MgGeN2 in P3m1, +1.5% biaxial strain in the (0001) plane | PBE+D3 | volume per atom: 12.5 Å3/atom
TiTaCN in No. 123 | DFT (PBEsol) | volume per atom: 10.2 Å3/atom
Be in P63/mmc, -1.2% uniaxial strain along [0001] | r2SCAN meta-GGA | volume per atom: 7.8 Å3/atom; vs observed: unstrained Be (P63/mmc): volume = 8.11 Å³/atom (diffraction)
half-Heusler titanium nickel stannide | PET-OMat-S (machine-learned potential) | volume per atom: 17.5 Å3/atom; vs observed: volume = 17.44 Å³/atom (diffraction)
rock-salt magnesium selenide in No. 225, +3% axial strain in the [110] direction | r2SCAN meta-GGA | volume per atom: 20.7 Å3/atom
antifluorite sodium monoxide, pressurized to 5 GPa | DFT (PBEsol) | volume per atom: 12.9 Å3/atom; vs observed: Na2O (Fm-3m) at ambient pressure: volume = 14.25 Å³/atom (diffraction)
aluminium, (110) biaxial strain, ε = +1% | PET-OMAD-S (machine-learned potential) | volume per atom: 16.4 Å3/atom; vs observed: unstrained Al (Fm-3m): volume = 16.41 Å³/atom (diffraction)
B1 strontium monosulfide, -1.2% axial strain in the [111] direction | DFT (PBEsol) | volume per atom: 26.6 Å3/atom; vs observed: unstrained SrS (Fm-3m): volume = 27.27 Å³/atom (diffraction)
titanium(III) nitride | PW91 | volume per atom: 9.6 Å3/atom; vs observed: volume = 9.49 Å³/atom (diffraction)
D03 Cu3Al, (001) biaxial strain, ε = +1.6% | PET-OMat-S (machine-learned potential) | volume per atom: 12.4 Å3/atom
gallium(III) antimonide | PET-OMAD-S (machine-learned potential) | volume per atom: 28.5 Å3/atom
Y2InN3 in No. 164 | DFT (PBEsol) | volume per atom: 13.7 Å3/atom